First-principles data

Crystal; Symmetry; System; experiment; Theory; Calculated energy band gap [eV]
Ge5C; P-6m2; on the lattice of Si5C; -; r2SCAN+SOC; 0.0
Ni2S; Cmcm; -; -; r2SCAN+rVV10; 0.0
Pd2InAu; P4/mmm; -; -; DFT-HSE06; 0.0
Zr2SnS2Se4; C2; -; -; r2SCAN+rVV10; 0.3
Ac4N2O2BrCl; C222; -; -; DFT-HSE06; 1.8
Co2MnGe; Fm-3m; -0.8% uniaxial strain along [111]; unstrained Co2MnGe (L21 Heusler, Fm-3m): band gap 0 eV (metallic, no gap); DFT-r2SCAN; 0.0
Ag6S2Se; I4/mmm; -; -; PBEsol+U; 0.0
MoN2F4; P-1; +0.8% uniaxial strain along [100]; -; DFT-HSE06; 2.2
FeMnV2; Fm-3m; -; -; revTPSS; 0.0
Pd2Cl5F3; Cm; -2.4% biaxial strain in the (001) plane; -; DFT-r2SCAN; 0.4
wurtzite ZnSe; -; -; band gap 2.8 eV (wurtzite, 0 K, direct); DFT-HSE06; 2.6
Pt2AgCu3; P4/mmm; -; -; HISS; 0.0
AgIrS2; R-3m; -; -; DFT-r2SCAN; 0.6
ScYAs2O8; I-4m2; -; -; DFT-HSE06; 6.0
Sc6Mg2O; Fm-3m; -; -; HSEsol; 0.0
Sr3Ba3S2Se4; C2; -; -; evGW0@r2SCAN; 3.5
Al2InNP2; Imm2; at 2 GPa; -; AM05; 1.0
Sn2Ge2Se3Te; Pm; -; -; DD-RSH-CAM; 0.8
Al2GaIn3As6; Pmm2; -; -; evGW@r2SCAN; 1.3
HfZrPd4; Cmmm; -; -; HISS; 0.0
ScSeCl; Pmmn; -; -; HSE06+D3; 2.4
GaSrPO; P3m1; on the lattice of BaGaPO; -; GW (G0W0 from r2SCAN); 2.6
PdRaCl6; R-3m; -; -; DFT-HSE06; 1.9
Al3Os2Ca; P4/mmm; -; -; DFT-PBEsol; 0.0
GaAlIn2Se4; C2; -; -; DFT-PBEsol; 0.0
InK2CsCl4; P2/m; on the lattice of RbK2InCl4; -; DFT-PBEsol; 3.2
TaPd2; Immm; -; -; rVV10; 0.0
AlGa4InSb6; P3m1; -; -; PBEsol+D3(BJ)+SOC; 0.0
MgBe2Zn2Te5; R3m; -; -; GW (G0W0 from r2SCAN); 2.9
AlCsC2S6; R-3; -; -; DFT-HSE06; 1.8
WNb3O8; Pm-3m; -; -; DFT-HSE06; 0.0
Pt2ZrS2Te4; P3m1; at 1 GPa; -; DFT-r2SCAN; 0.0